{"formula": "fcc ruthenium metal", "case": "substitutional Fe dopant (FeRu), 1 in 27", "xc": "PBEsol", "lattice parameter a [Å]": 3.759, "mean dopant-site bond length (CN = 12) [Å]": 2.651, "per-atom volume change ΔV/V_0 [%]": -0.580}
{"formula": "Ge2InSbTe5", "sg": "P3m1", "case": "Bi substituting for Te (site 3 of 5), 1 in 20", "xc": "r2SCAN+rVV10", "lattice parameter a [Å]": 4.214, "cell length c [Å]": 17.42, "mean dopant-site bond length (CN = 6) [Å]": 3.102, "per-atom volume change ΔV/V_0 [%]": 0.164}
{"formula": "WMoS3Te", "sg": "P3m1, trigonal", "case": "Br on the S site (BrS) (site 2 of 3), under +3% of biaxial strain in the (0001) plane (on the ordered crystal's own axes), 1 in 12", "xc": "PBE+D3(BJ)", "lattice parameter a [Å]": 3.327, "cell length c [Å]": 12.44, "mean dopant-site bond length (CN = 3) [Å]": 2.652, "per-atom volume change ΔV/V_0 [%]": 0.376}
{"formula": "SnSi5Ge6", "sg": "Cm, monoclinic", "xc": "PBEsol", "lattice parameter a [Å]": 13.23, "length of lattice vector b [Å]": 3.989, "cell length c [Å]": 11.30, "ρ [g/cm³]": 4.279, "mean distance to the closest neighbouring atom [Å]": 2.415, "lattice parameter β (conventional cell) [°]": 115.2}
{"formula": "Ga3AsSb2", "sg": "I-4m2, tetragonal", "case": "Se on the As site (SeAs), 1 in 5", "xc": "r²SCAN", "lattice parameter a [Å]": 4.262, "cell length c [Å]": 17.92, "mean dopant-site bond length (CN = 4) [Å]": 2.630, "per-atom volume change ΔV/V_0 [%]": 1.420}
{"formula": "Mg2SnGeO6", "sg": "R3", "case": "In substituting for Mg (site 1 of 2), 1 in 8", "xc": "PBEsol", "lattice parameter a [Å]": 5.187, "cell length c [Å]": 13.78, "mean dopant-site bond length (CN = 6) [Å]": 2.166, "per-atom volume change ΔV/V_0 [%]": 3.194}
{"formula": "chalcopyrite AgAlSe2", "sg": "I-42d", "xc": "PBE", "lattice parameter a [Å]": 6.028, "cell length c [Å]": 11.12, "ρ [g/cm³]": 4.811, "mean distance to the closest neighbouring atom [Å]": 2.488, "smallest interatomic separation [Å]": 2.425, "expt.": "a = 5.968, c = 10.77 Å (chalcopyrite, 298 K), density 5.07 g/cm³ (chalcopyrite, X-ray)"}
{"formula": "In3GaSe3S", "sg": "Cm, monoclinic", "xc": "PBE+D3(BJ)", "lattice parameter a [Å]": 16.44, "length of lattice vector b [Å]": 3.920, "cell length c [Å]": 6.797, "ρ [g/cm³]": 5.225, "mean distance to the closest neighbouring atom [Å]": 2.545, "lattice parameter β (conventional cell) [°]": 97.46}
{"formula": "MgZn2O3", "sg": "Cm, monoclinic", "xc": "PBE", "lattice parameter a [Å]": 11.94, "length of lattice vector b [Å]": 3.300, "cell length c [Å]": 7.752, "ρ [g/cm³]": 4.562, "mean distance to the closest neighbouring atom [Å]": 1.992, "lattice parameter β (conventional cell) [°]": 104.4}
{"formula": "Mo4S4SeTe3", "sg": "Cm", "case": "Nb substituting for Mo (next to 4 S and 2 Se), 1 in 8", "xc": "PBE+D3(BJ)", "lattice parameter a [Å]": 26.20, "length of lattice vector b [Å]": 3.302, "cell length c [Å]": 5.731, "mean dopant-site bond length (CN = 6) [Å]": 2.495, "per-atom volume change ΔV/V_0 [%]": 0.226}
{"formula": "anti-Th3P4-type La4Sb3", "xc": "PBEsol", "lattice parameter a [Å]": 9.568, "expt.": "a = 9.63 Å (diffraction)"}
{"formula": "Ti3Hf2C2N3", "sg": "I4/mmm", "xc": "PBE", "lattice parameter a [Å]": 3.153, "cell length c [Å]": 21.88}
{"formula": "SnPtSe4", "sg": "C2/c, monoclinic", "xc": "PBE+D3(BJ)", "lattice parameter a [Å]": 10.88, "length of lattice vector b [Å]": 7.596, "cell length c [Å]": 6.597, "ρ [g/cm³]": 7.676, "mean distance to the closest neighbouring atom [Å]": 2.553, "lattice parameter β (conventional cell) [°]": 90.25}
{"formula": "BiSbS2I2", "sg": "Pmn21, orthorhombic", "xc": "PBE+D3(BJ)", "lattice parameter a [Å]": 4.101, "length of lattice vector b [Å]": 8.440, "cell length c [Å]": 10.19, "ρ [g/cm³]": 6.110, "mean distance to the closest neighbouring atom [Å]": 2.773, "mean interlayer distance [Å]": 8.440}
{"formula": "GeBi2Te4", "sg": "R-3m, rhombohedral", "xc": "rVV10", "lattice parameter a [Å]": 4.434, "cell length c [Å]": 41.83, "ρ [g/cm³]": 7.002, "mean distance to the closest neighbouring atom [Å]": 3.092, "mean interlayer distance [Å]": 13.94, "expt.": "a = 4.328, c = 41.358 Å (powder XRD), density 7.54 g/cm³ (hexagonal)"}
{"formula": "HgBa2CuO4", "sg": "P4/mmm", "case": "Bi substituting for Cu, 1 in 4", "xc": "LDA", "lattice parameter a [Å]": 3.941, "cell length c [Å]": 9.078, "mean dopant-site bond length (CN = 4) [Å]": 2.138, "per-atom volume change ΔV/V_0 [%]": 3.565}
{"formula": "NiCu", "sg": "Pm-3m", "xc": "PBEsol", "lattice parameter a [Å]": 2.785}
{"formula": "Mg2HgS2Se", "sg": "P3m1, trigonal", "case": "Sb on the Se site (SbSe), 1 in 4", "xc": "PBEsol", "lattice parameter a [Å]": 4.103, "cell length c [Å]": 10.23, "mean dopant-site bond length (CN = 4) [Å]": 2.707, "per-atom volume change ΔV/V_0 [%]": 0.951}
{"formula": "Sn3N2P2", "sg": "P21/m", "case": "Se substituting for P (5-fold site), 1 in 8", "xc": "PBEsol", "lattice parameter a [Å]": 8.244, "length of lattice vector b [Å]": 3.953, "cell length c [Å]": 9.374, "mean dopant-site bond length (CN = 5) [Å]": 2.812, "per-atom volume change ΔV/V_0 [%]": 1.963}
{"formula": "SmScIr4", "sg": "F-43m, cubic", "xc": "PBEsol", "lattice parameter a [Å]": 7.439, "ρ [g/cm³]": 15.56, "mean distance to the closest neighbouring atom [Å]": 2.778, "average bond length from Ir to its 6 closest atoms [Å]": 2.630}
{"formula": "Ga2Al2N3As", "sg": "Cm, monoclinic", "xc": "PBE", "lattice parameter a [Å]": 12.51, "length of lattice vector b [Å]": 3.379, "cell length c [Å]": 5.893}
{"formula": "InBi (indium monobismuthide)", "sg": "P4/nmm, tetragonal", "case": "Sn on the Bi site (SnBi), under +0.5% of biaxial strain in the (001) plane, 12.5% Sn", "xc": "PBE", "lattice parameter a [Å]": 4.995, "cell length c [Å]": 4.932, "mean dopant-site bond length (CN = 4) [Å]": 3.231, "per-atom volume change ΔV/V_0 [%]": -1.353}
{"formula": "hexagonal lanthanum(III) oxide", "case": "Hf on the La site (HfLa), 1 in 12", "xc": "PBE", "lattice parameter a [Å]": 3.910, "cell length c [Å]": 6.108, "mean dopant-site bond length (CN = 7) [Å]": 2.234, "per-atom volume change ΔV/V_0 [%]": -2.585}
{"formula": "Cd4Zn2S3Se3", "sg": "P3m1, trigonal", "case": "P on the S site (PS) (site 2 of 3), 1 in 9", "xc": "r²SCAN", "lattice parameter a [Å]": 4.107, "cell length c [Å]": 20.60, "mean dopant-site bond length (CN = 4) [Å]": 2.490, "per-atom volume change ΔV/V_0 [%]": -0.075}